DFT results

monoclinic BiSSbTe2 (P2/m)
functional: rVV10
atomic volume: 32.0 Å^3/atom

Ag3NbS2TeSe (Cm)
functional: vdW-DF3-opt1
atomic volume: 27.7 Å^3/atom

orthorhombic MoNbZr (Imma)
functional: DFT-r2SCAN
atomic volume: 19.2 Å^3/atom

cubic Al2CoIr (Fm-3m)
functional: DFT-HSE06
atomic volume: 12.4 Å^3/atom

tetragonal CrNW (P4/nmm)
functional: DFT (LDA)
atomic volume: 10.3 Å^3/atom

rhombohedral As4Ga2In5Sb3 (R3m), -3.6% [0001] uniaxial strain
functional: DFT-HSE06
atomic volume: 29.1 Å^3/atom

Ga2GeTe (I-42d)
functional: PET-MAD-S 1.6 (machine-learned potential)
atomic volume: 26.4 Å^3/atom

monoclinic RuTaW2 (Pm)
functional: HSE12s
atomic volume: 15.6 Å^3/atom

rhombohedral CaO6WZn2 (R3)
functional: r2SCAN+D3(BJ)
atomic volume: 11.8 Å^3/atom

B6SbP5 (P31m)
functional: DFT-r2SCAN
atomic volume: 12.6 Å^3/atom

AlB2-type B2Zr
functional: HSE12s
atomic volume: 10.1 Å^3/atom
expt.: volume 10.18 Å³/atom (diffraction)

Mg2SbN (R-3m)
functional: r2SCAN+SOC
atomic volume: 16.7 Å^3/atom

tetragonal O10Sr4Ti3 (I4/mmm), +0.5% isotropic strain within the (001) plane
functional: r2SCAN+D3(BJ)
atomic volume: 12.6 Å^3/atom

cubic IrRh3 (Pm-3m)
functional: DFT-PBEsol
atomic volume: 13.6 Å^3/atom

orthorhombic Cd2S5Zn3 (Imm2)
functional: r2SCAN+rVV10
atomic volume: 21.4 Å^3/atom

trigonal HfNTi (P3m1)
functional: DFT-HSE06
atomic volume: 13.9 Å^3/atom

zinc-blende GaN, -1.2% isotropic strain within the (110) plane
functional: DFT-PBEsol
atomic volume: 11.2 Å^3/atom
expt.: unstrained GaN (P63mc): volume 11.52 Å³/atom (diffraction)

VPd3Cu2 (P4/mmm)
functional: MS-PBEl
atomic volume: 13.4 Å^3/atom

orthorhombic CaMgO8Y4 (Amm2)
functional: MACE-MPA-0+D3(BJ) (machine-learned potential)
atomic volume: 13.7 Å^3/atom

hexagonal Al3Cu2La (P6/mmm)
functional: r2SCAN+rVV10
atomic volume: 17.5 Å^3/atom

cubic AgBr6Fr2Lu (Fm-3m)
functional: DFT-PBEsol
atomic volume: 33.7 Å^3/atom

monoclinic CMgN2 (C2/m)
functional: DFT-PBEsol
remark: doubtful: it relaxed to a cell whose proportions differ from the given one's by over 8%
atomic volume: 10.9 Å^3/atom

monoclinic BeCdSe2 (Cm)
functional: DFT-r2SCAN
atomic volume: 22.3 Å^3/atom

LaLuSe2F2 (Amm2)
functional: DFT-PBEsol
atomic volume: 23.1 Å^3/atom